Mg3CdZn4O8 (magnesium cadmium zinc oxide) in Pm (uniaxial strain ∥ [001]: +1%) was studied in r2SCANh, where its calculated band-gap energy equals 2.21 eV.

Within HSE06@PBE, Pb2SnO4 in P42/mbc (at 6 GPa) is found to have a calculated band-gap energy of 2.89 eV.

Within LAK, ScBi2FeO6 (scandium bismuth iron oxide) in R3 is found to have a calculated band-gap energy of 2.15 eV.

Ta2O5 (tantalum oxide) in Cmmm was studied in PBE0@PBE, where its calculated band-gap energy equals 4.65 eV. In the lab, Ta2O5 (phase not stated) shows a band gap of 4.0 eV (approximate).

Within LDA, TiSn3Se8 in C2/m is found to have a calculated band-gap energy of 0.00 eV.

Within revPBE+D3(BJ), BeBrCl in Ima2 (uniaxial strain ∥ [001]: +2%) is found to have a calculated band-gap energy of 5.98 eV.

Within HSE06, AsLaNiO in P4/nmm (P = 4 GPa) is found to have a calculated band-gap energy of 0.00 eV. When AsLaNiO (P4/nmm) at ambient pressure is measured, the band gap is 0 eV (a metal, no gap).

Within PBEsol, ZrTe2 (zirconium telluride) in P-3m1 is found to have a calculated band-gap energy of 0.00 eV.

CaGeLi2O4 in I-42m was studied in HSE06@PBE, where its calculated band-gap energy equals 6.11 eV.

Within HSE06, AlInPSb in P3m1 (fixed GaAlPSb cell) is found to have a calculated band-gap energy of 1.17 eV.

SSc4Se3 in Pm-3m was studied in WC, where its calculated band-gap energy equals 0.00 eV.

H2LiN in I-4 was studied in HSE06@PBE, where its calculated band-gap energy equals 4.98 eV.